1. ScMn2Ga4 (I4/mmm, #139): r2SCAN meta-GGA unit-cell edge length a 6.459 Å, lattice parameter c 5.225 Å, density ρ 6.607 g/cm^3, mean NN distance 2.607 Å
2. OsCoSn4 (I422, #97): DFT (PBEsol) heat of formation -0.05 eV/atom
3. NbCo2 (P6_3/mmc, #194), -1% uniaxial strain parallel to [0001]: HSE06 hybrid DFT (remark: doubtful) E(ε) − E(0) 0.965 meV/atom, tension-positive uniaxial stress -2.040 GPa
4. CdAl4P4Te (R3m): r2SCAN meta-GGA heat of formation -0.61 eV/atom
5. BaRhCoSnSi (Imm2, #44): DFT-LDA density of states N(E) averaged over approximately EF ± 0.2 eV 0.389 states/eV per atom
6. alpha-O (C2/m): MN15-L calculated band gap 2.02 eV
7. Sc2Ru4GaIn (P4/mmm, #123): WC density of states N(E) averaged over approximately EF ± 0.2 eV 1.190 states/eV per atom
8. Cd2Hg2ZnSe5 (I-4m2, #119), +2% uniaxial strain parallel to [001]: Stillinger-Weber (force field) E(ε) − E(0) 1.790 meV/atom, tension-positive uniaxial stress 1.081 GPa
9. PI5 (P4/nmm), at 8 GPa: BEEF-vdW atomic volume 31.8 Å³/atom
10. Ba5MgTe5S (Cm): r2SCAN meta-GGA hole eff. mass (directional harmonic avg.) 0.521 mₑ
11. Cd2Hg2Zn4SeS7 (Pm, #6), +1.5% shear, axes [010] and [001]: Stillinger-Weber (force field) E(ε) − E(0) 0.399 meV/atom, shearing stress (τ) 0.366 GPa
12. Mo2CoPtAl8 (R3, #146), -4.5% biaxial strain in (10-10), no Poisson relaxation: MVS density of states N(E) averaged over approximately EF ± 0.4 eV 0.315 states/eV per atom
13. Ti5Pb3 (P6_3/mcm, #193), uniaxial [0001] strain of +2.4%, laterally clamped: mBEEF calculated band gap 0.00 eV
14. Ni6N (P-31m, #162): MACE-MPA-0 (machine-learned potential) incompressibility 211 GPa
15. AgInSe2 (R-3m, #166): PET-MAD-S 1.6 (machine-learned potential) atomic volume 22.5 Å³/atom; vs measured: AgInSe2 (I-42d): volume = 27.00 Å³/atom (diffraction)
16. SnIr3O8 (Immm): HSE06 hybrid DFT density of states N(E) averaged over approximately EF ± 0.4 eV 0.328 states/eV per atom
17. Nb5TaC3N3 (P3m1, #156): BLYP (remark: doubtful: it includes the strain energy of another functional's geometry) heat of formation -0.80 eV/atom
18. YAgAl (C2/m, #12): BLYP (remark: doubtful: it includes the strain energy of another functional's geometry) ΔE relative to Imm2 27.89 meV/atom
19. Cu3AgTiTe4 (I222, #23), under biaxial strain of -0.8% in the (001) plane: r2SCAN meta-GGA (remark: doubtful) hole eff. mass (directional harmonic avg.) 1.015 mₑ
20. Mg5CoS6 (C2/m, #12): TASK (remark: doubtful: the run may have ended in a false, metastable or unconverged electronic or spin state) density of states N(E) averaged over approximately EF ± 0.4 eV 0.268 states/eV per atom, spin polarization around the Fermi energy -99.68 %
21. TaMoRuIr5 (Pmm2, #25): r2SCAN meta-GGA atomic volume 14.6 Å³/atom
22. Mn2Pt10AsP (I4/mmm), spins ferromagnetic: DFT-LDA magnetic moment per atom 0.64 Bohr magnetons per atom
23. CdAt2 (P63mc): r²SCAN+rVV10 hole eff. mass (directional harmonic avg.) 0.583 mₑ
24. Cs2CuRhF6 (Fm-3m, #225): DFT (PBEsol) (remark: doubtful: two programs disagree under PBEsol) optical extinction coefficient at a wavelength of 589 nm 1.101, optical constant n at 193 nm 1.720, optical extinction coefficient at a wavelength of 193 nm 0.819